{"formula": "B3 OZn", "case": "(110) plane strained biaxially by -1.5%", "experiment": "unstrained OZn (P63mc): highest zone-centre phonon = 551.7 cm⁻¹ (single crystal, 10 K, inelastic neutron scattering)", "xc": "DFT (LDA)", "remark": "without LO-TO splitting", "top zone-centre optical mode [cm-1]": 446}
{"formula": "BiIn", "sg": "P4/nmm, no. 129", "case": "+2.4% [001] uniaxial strain", "xc": "PBE+D3(BJ)", "remark": "doubtful: the pseudopotential, basis or grid may have caused an error; without LO-TO splitting", "top zone-centre optical mode [cm-1]": 126}
{"formula": "Mg2VO4", "sg": "Fd-3m", "xc": "DFT (LDA)", "remark": "without LO-TO splitting", "top zone-centre optical mode [cm-1]": 780}
{"formula": "PbSeSnTe", "sg": "R3m, no. 160", "xc": "rVV10", "remark": "without LO-TO splitting", "top zone-centre optical mode [cm-1]": 120}
{"formula": "Bi₂Cl₈S₂Zn₃", "sg": "C2/m, no. 12", "xc": "PBE+D3", "remark": "without LO-TO splitting", "top zone-centre optical mode [cm-1]": 390}
{"formula": "AuHgPb8", "sg": "C222", "xc": "SevenNet-l3i5 (machine-learned potential)", "remark": "without LO-TO splitting", "top zone-centre optical mode [cm-1]": 84}
{"formula": "AlC₂V", "sg": "P3m1, no. 156", "xc": "PET-OMat-S (machine-learned potential)", "remark": "without LO-TO splitting", "top zone-centre optical mode [cm-1]": 723}
{"formula": "LaB6", "sg": "Pm-3m", "case": "at 6 GPa", "experiment": "LaB6 (Pm-3m) at ambient pressure: highest zone-centre phonon = 1258 cm⁻¹ (A1g, highest Raman-active mode, Raman scattering)", "xc": "MACE-MPA-0 (machine-learned potential)", "remark": "without LO-TO splitting", "top zone-centre optical mode [cm-1]": 1295}
{"formula": "NaCl-type GaN", "case": "(001) plane strained biaxially by -1.5%", "experiment": "unstrained GaN (F-43m): highest zone-centre phonon = 552 cm⁻¹", "xc": "DFT-PBE", "remark": "without LO-TO splitting", "top zone-centre optical mode [cm-1]": 281}
{"formula": "Al₂AsB₂N₃", "sg": "P3m1, no. 156", "xc": "PET-OMat-S (machine-learned potential)", "remark": "without LO-TO splitting", "top zone-centre optical mode [cm-1]": 1053}
{"formula": "HfMoN₄W₂", "sg": "P3̄m1, no. 164", "xc": "MACE-MPA-0 (machine-learned potential)", "remark": "without LO-TO splitting", "top zone-centre optical mode [cm-1]": 577}
{"formula": "BSc₃Sn", "sg": "Pm3̄m, no. 221", "case": "+1% [111] uniaxial strain", "xc": "DFT (LDA)", "remark": "without LO-TO splitting", "top zone-centre optical mode [cm-1]": 481}
{"formula": "Ag₂BiGaO₄", "sg": "P3̄m1, no. 164", "xc": "DFT (LDA)", "remark": "without LO-TO splitting", "top zone-centre optical mode [cm-1]": 653}
{"formula": "ordered CdTe₀.₂₅S₀.₇₅", "sg": "P4̄3m, no. 215", "case": "+2.4% [111] uniaxial strain", "xc": "DFT (LDA)", "remark": "without LO-TO splitting", "top zone-centre optical mode [cm-1]": 272}
{"formula": "zincblende Si₀.₅Sn₀.₅", "xc": "GFN1-xTB (tight binding)", "remark": "without LO-TO splitting", "top zone-centre optical mode [cm-1]": 359}
{"formula": "In2GaAlSe6", "sg": "P-6m2", "xc": "SevenNet-0 (machine-learned potential)", "remark": "without LO-TO splitting", "top zone-centre optical mode [cm-1]": 323}
{"formula": "BSb3As4", "sg": "Amm2", "xc": "MACE-MPA-0 (machine-learned potential)", "remark": "doubtful: it relaxed to a cell whose proportions differ from the given one's by over 8%; without LO-TO splitting", "top zone-centre optical mode [cm-1]": 450}
{"formula": "ordered Sn₀.₅Ge₀.₅Se", "sg": "Pmn2₁, no. 31", "xc": "rVV10", "remark": "without LO-TO splitting", "top zone-centre optical mode [cm-1]": 202}
{"formula": "Ru", "xc": "DFT (LDA)", "remark": "without LO-TO splitting", "top zone-centre optical mode [cm-1]": 277}
{"formula": "Na2LiF3", "sg": "P-3m1", "case": "-2% biaxial strain in the (0001) plane", "xc": "PET-OMAD-S (machine-learned potential)", "remark": "without LO-TO splitting", "top zone-centre optical mode [cm-1]": 509}
{"formula": "Ti2CdPb", "sg": "Pmmm", "case": "-1.5% biaxial strain in the (001) plane", "xc": "PET-OMAD-S (machine-learned potential)", "remark": "without LO-TO splitting", "top zone-centre optical mode [cm-1]": 224}
{"formula": "PbSi5C6", "sg": "P3m1", "xc": "GFN1-xTB (tight binding)", "remark": "without LO-TO splitting", "top zone-centre optical mode [cm-1]": 871}
{"formula": "AlBN₂", "sg": "P6̄m2, no. 187", "xc": "PBE+D3(BJ)", "remark": "without LO-TO splitting", "top zone-centre optical mode [cm-1]": 1232}
{"formula": "C₂Ge₂Si₃Sn", "sg": "P3m1, no. 156", "xc": "PET-OMAD-S (machine-learned potential)", "remark": "without LO-TO splitting", "top zone-centre optical mode [cm-1]": 769}